DFT results

[PBEsol] hexagonal ZrCo₆Ge₃Si₃ (P6̄m2, No. 187), under biaxial strain of +1.6% in the (0001) plane: total energy per atom referenced to zero strain = 6.967 meV per atom, average of the two in-plane principal stresses (tension taken as positive) = 5.635 GPa
[PBE] Cu2AlGaO4 (P-3m1): C33 = 485.6 GPa, C44 = 33.84 GPa, Poisson's ratio from the Hill-averaged bulk and shear moduli = 0.313, vL (polycrystal) = 6.727 km s⁻¹, polycrystalline transverse sound velocity = 3.510 km s⁻¹, Debye temperature ΘD from the average sound velocity = 528.3 K
[PBEsol] tetragonal SrSnNb₂O₆ (P4/mmm, No. 123): electronic density of states near the Fermi level (within about 0.2 eV) = 0.342 states/eV per atom
[PBEsol] trigonal TaW₂Mo₂C₅ (P3m1, No. 156), P3m1-ordered, unlike-pair fraction 17%: heat of formation = -0.24 eV/atom
[PET-MAD-S 1.6 (machine-learned potential)] orthorhombic PdNiSi₂ (Pmc2₁, No. 26), uniaxial strain ∥ [100]: -2.4%, transverse dimensions constant: total energy per atom referenced to zero strain = 4.433 meV per atom, stress along the uniaxial loading direction (positive for tension) = -4.492 GPa
[MACE-MPA-0 (machine-learned potential)] trigonal ordered In₀.₅Al₀.₅N (P3m1, No. 156): polycrystalline shear modulus in the Voigt-Reuss-Hill approximation = 66.21 GPa, modulus of elasticity (Hill average) = 172.5 GPa, C11 = 233.0 GPa, C12 = 100.5 GPa, C13 = 85.89 GPa, C33 = 308.6 GPa
[mBJ] tetragonal RbCuMnS₂ (I4̄m2, No. 119), under biaxial strain of -3% in the (001) plane: largest on-site spin moment = 4.258 μB
[PBEsol] orthorhombic IrWO₅ (Amm2, No. 38): lattice constant a = 3.757 angstrom, unit-cell parameter b = 3.907 angstrom, c lattice constant = 12.30 angstrom, crystallographic density Dx = 8.385 g/cm^3, mean NN distance = 1.885 angstrom
[LDA] B2 TiRu (Pm3̄m, No. 221): atomic volume = 13.9 A^3/atom [experiment: volume 14.42 Å³/atom (diffraction)]
[MACE-MPA-0 (machine-learned potential)] tetragonal Th₂InH₄ (I4/mcm, No. 140): polycrystalline shear modulus in the Voigt-Reuss-Hill approximation = 55.89 GPa, modulus of elasticity (Hill average) = 141.4 GPa, C11 = 162.1 GPa, C12 = 62.68 GPa, C13 = 64.81 GPa, C33 = 198.8 GPa
[PBE0] tetragonal gold monoiodide (AuI) (P4₂/ncm, No. 138), under biaxial strain of +1.5% in the (001) plane: calculated band-gap energy = 2.72 eV
[MACE-MPA-0 (machine-learned potential)] tetragonal BaAl₂HfO₆ (P4/mmm, No. 123): polycrystalline shear modulus in the Voigt-Reuss-Hill approximation = 89.82 GPa, modulus of elasticity (Hill average) = 231.0 GPa, C11 = 274.1 GPa, C12 = 174.1 GPa, C13 = 106.6 GPa, C33 = 298.3 GPa